DFT-PBE gives silicon-III (-1% biaxial strain in the (001) plane) a strain-induced change in total energy of 2.113 meV/atom and a direction-averaged in-plane stress σ_ip (positive for tension) of -1.755 GPa.
DFT-PBE gives trigonal Ga6N3AsP2 (P31m) (remark: doubtful: it includes the strain energy of another functional's geometry) a formation enthalpy of -0.1 eV/atom.
DFT-PBE gives rhombohedral Mn12LaB6 (R-3m) a net magnetic moment μ of 0.6 μB per atom.
DFT-PBEsol predicts that monoclinic Li2H2SeO5 (P2_1) (-1.6% uniaxial strain along [001]) has a volume of 11 A^3/atom. Experiment gives unstrained Li2H2SeO5 (P21) a volume of 11.30 Å³/atom (293 K, diffraction).
HSE06@PBE gives Sr4As2O (I4/mmm) (on the lattice of Sr4P2O) a calculated minimum direct band gap of 1.997 eV.
DFT-PBE predicts that Mg2SnSiAs4 (C2) has a density ρ of 3.916 g/cm^3, an average nearest-neighbor distance of 2.491 Å, a lattice parameter a of 13.00 Å, a b-axis lattice constant of 6.055 Å, a lattice constant c of 12.05 Å and a cell angle beta (conventional cell) of 117.7 degrees.
DFT (r2SCAN) gives rock-salt aluminium phosphide a density ρ of 2.996 g/cm^3, an average nearest-neighbor distance of 2.523 Å, a lattice parameter a of 5.046 Å and a minimum Al–neighbor distance d_min of 2.523 Å. When AlP (sphalerite, F-43m) is measured, the density is 2.36 g/cm³ (X-ray density).
MACE-MPA-0 (machine-learned potential) predicts that tetragonal ZnAgMn6N2 (P4/mmm) (+1.6% uniaxial strain along [100]) has a volume of 12 A^3/atom.